DFT results

compound, space group, method, remark, result, experimental value
wurtzite indium(III) nitride, -, PBEsol, doubtful, elastic constant C44 46.91 GPa; Poisson's ratio (Hill average) 0.329; Vickers hardness (empirical estimate) 7.947 GPa; longitudinal speed of sound in a polycrystal 5.450 km/s; transverse speed of sound in a polycrystal 2.752 km/s; elastic Debye temperature 369.3 K, "Vickers hardness = 11.2 GPa, Debye temperature = 660 K (wurtzite, calorimetric, calorimetry); InN (P63mc): C44 = 55 GPa (film, grazing-incidence inelastic x-ray scattering)"
Ga₅AlAs₆, R3, GFN1-xTB (tight binding), -, elastic constant C44 22.76 GPa; Poisson's ratio (Hill average) 0.274; Vickers hardness (empirical estimate) 4.411 GPa; longitudinal speed of sound in a polycrystal 4.407 km/s; transverse speed of sound in a polycrystal 2.458 km/s; elastic Debye temperature 284.0 K, -
Zr3Si3N8, R3, MACE-MPA-0 (machine-learned potential), -, elastic constant C44 57.09 GPa; Poisson's ratio (Hill average) 0.282; longitudinal speed of sound in a polycrystal 6.787 km/s; transverse speed of sound in a polycrystal 3.742 km/s; elastic Debye temperature 543.5 K, -
rutile VO2, P42/mnm, PET-OMat-S (machine-learned potential), doubtful: it relaxed to a cell whose proportions differ from the given one's by over 8%, elastic constant C44 116.8 GPa; Poisson's ratio (Hill average) 0.286, -
In5Au2Sb7, R3m, MACE-MPA-0 (machine-learned potential), -, elastic constant C44 3.08 GPa; Poisson's ratio (Hill average) 0.405, -
ordered RbI₀.₅Br₀.₅, P4/mmm, SevenNet-0 (machine-learned potential), -, elastic constant C44 3.26 GPa, -
YIn₄N₅, I4/m, PET-OMAD-S (machine-learned potential), -, elastic constant C44 105.2 GPa; Poisson's ratio (Hill average) 0.253; longitudinal speed of sound in a polycrystal 6.000 km/s; transverse speed of sound in a polycrystal 3.452 km/s; elastic Debye temperature 486.1 K, -
zirconium diselenide (ZrSe₂), P3̄m1, PBE+D3(BJ), -, elastic constant C44 15.06 GPa; Poisson's ratio (Hill average) 0.203, -
Hg2Be2S3Se, P3m1, SevenNet-l3i5 (machine-learned potential), -, elastic constant C44 19.00 GPa; Poisson's ratio (Hill average) 0.341; longitudinal speed of sound in a polycrystal 3.871 km/s; transverse speed of sound in a polycrystal 1.901 km/s; elastic Debye temperature 230.2 K, -
InGaAlAs₃, P3m1, GFN1-xTB (tight binding), -, elastic constant C44 12.50 GPa; Poisson's ratio (Hill average) 0.368; Vickers hardness (empirical estimate) 2.644 GPa; longitudinal speed of sound in a polycrystal 4.068 km/s; transverse speed of sound in a polycrystal 1.860 km/s; elastic Debye temperature 216.8 K, -
AlPbO2, P63/mmc, MACE-MPA-0 (machine-learned potential), -, elastic constant C44 34.62 GPa; Poisson's ratio (Hill average) 0.264; longitudinal speed of sound in a polycrystal 4.058 km/s; transverse speed of sound in a polycrystal 2.300 km/s; elastic Debye temperature 289.5 K, -
Li₂TaPO₆, P4/m, PET-OMat-S (machine-learned potential), -, elastic constant C44 102.8 GPa, -